Calculated properties

Ti2GaAl3 in R-3m by DFT-HSE06 (remark: without LO-TO splitting) => highest-frequency Γ mode without LO–TO splitting 547 cm^-1
CuRhCoTi in F-43m by RPA@PBEsol (remark: doubtful: it includes the strain energy of another functional's geometry) => heat of formation -0.30 eV atom⁻¹
AgTi2 in I4/mmm, -1% uniaxial strain along [001] by TM => atomic volume 16.9 Å^3/atom
ZnAuCuZr in F-43m by DFT-HSE06 => computed Eg 0.00 eV
Zr3HfSc in Cm, +2.4% biaxial strain in the (001) plane, other dimensions held by DFT-r2SCAN (remark: without LO-TO splitting) => highest-frequency Γ mode without LO–TO splitting 186 cm^-1
YSr2S3 in P-3m1, on the lattice of Ca2YS3 by DFT (LDA) => electronic density of states near the Fermi level (within about 0.2 eV) 0.201 states/eV per atom
PbCdGe2P4 in I-4 by DFT-r2SCAN => atomic volume 24.0 Å^3/atom
ZnIn2SnAs4 in I-42m by DFT-PBEsol => atomic volume 26.6 Å^3/atom
Ra2LaAsO6 in Fm-3m by DFT-r2SCAN => bulk modulus 136 GPa
Zn2CdSe3 in P3m1, at 4.5 GPa by PET-OMAD-S (machine-learned potential) (remark: without LO-TO splitting) => highest-frequency Γ mode without LO–TO splitting 249 cm^-1
Ba6S5Te in C2/m by DFT-HSE06 => computed Eg (direct) 2.947 eV
BiSb3O8 in C2, +1% biaxial strain in the (001) plane by r²SCAN+D4 => computed Eg (direct) 3.134 eV
Pb5SSe4 in R3m, on the lattice of Hg5SSe4 by DFT-PBEsol => lowest ω_opt(Γ) (< 0 if imaginary) -49.29 cm^-1
Al4CuCo3 in P4/mmm by DFT-r2SCAN => electronic density of states near the Fermi level (within about 0.2 eV) 0.355 states/eV per atom
Zr2Sc8CdMg in I4/mmm by PET-MAD-S 1.6 (machine-learned potential) => bulk modulus 51 GPa
Sb3S2 in R-3m by DFT-r2SCAN => heat of formation -0.08 eV atom⁻¹
InB4PAs4 in I-4 by DFT-r2SCAN => direction-averaged optical dielectric constant 11.09, n_avg (long-wavelength limit, mean over directions) 3.330
scheelite WCaO4, +2.25% shear strain between [001] and [110] by DFT-PBEsol (remark: without LO-TO splitting) => highest-frequency Γ mode without LO–TO splitting 906 cm^-1; vs observed: unstrained WCaO4 (scheelite, I41/a): highest zone-centre phonon = 912 cm⁻¹ (quoted from earlier observation)
In5AlAs3Bi3 in P3m1, -3% uniaxial strain along [11-20] by PET-OMat-S+D3(BJ) (machine-learned potential) (remark: without LO-TO splitting) => highest-frequency Γ mode without LO–TO splitting 340 cm^-1
Al3NiIr2Ti3 in P-62m, +4.5% biaxial strain in the (0001) plane by DFT-HSE06 (remark: without LO-TO splitting) => highest-frequency Γ mode without LO–TO splitting 328 cm^-1
PbZnAg2S2Te2 in Fmm2 by DFT-PBEsol => computed Eg 0.00 eV
In2B2NSb3 in P3m1 by DFT-HSE06 (remark: without LO-TO splitting) => highest-frequency Γ mode without LO–TO splitting 617 cm^-1
SnMgCa in P4/nmm by DFT (LDA) => electronic density of states near the Fermi level (within about 0.2 eV) 0.194 states/eV per atom
In6Ni2CuPd3 in R-3 by SevenNet-l3i5 (machine-learned potential) (remark: without LO-TO splitting) => highest-frequency Γ mode without LO–TO splitting 204 cm^-1
RbKCaH4 in I4mm by DFT-r2SCAN (remark: without LO-TO splitting) => highest-frequency Γ mode without LO–TO splitting 1211 cm^-1
MgInAlO4 in R3m, +2% uniaxial strain along [0001] by DFT-r2SCAN => strain energy Es 2.767 meV atom⁻¹, σ (uniaxial, tension positive) 4.188 GPa
V2NbC2 in R-3m by DFT-PBEsol => electron-phonon resistivity at 300 K 16.6 μΩ-cm
Pd5Hf in Cmmm by mBEEF => atomic volume 15.3 Å^3/atom
Al2Se5 in C2/m, -2% uniaxial strain along [010] by SCAN+rVV10 => strain energy Es 3.072 meV atom⁻¹, σ (uniaxial, tension positive) -1.947 GPa
Sr2CdBr6 in P-31m, at 1.5 GPa by PET-OMat-S+D3(BJ) (machine-learned potential) => atomic volume 31.7 Å^3/atom
SiSe2 in I-42d, +2.4% biaxial strain in the (001) plane by OFR2 => strain energy Es 1.550 meV atom⁻¹, mean biaxial stress (tension positive) 0.469 GPa
NbVW2 in Cmmm by DFT-r2SCAN => electron-phonon resistivity at 300 K 8.2 μΩ-cm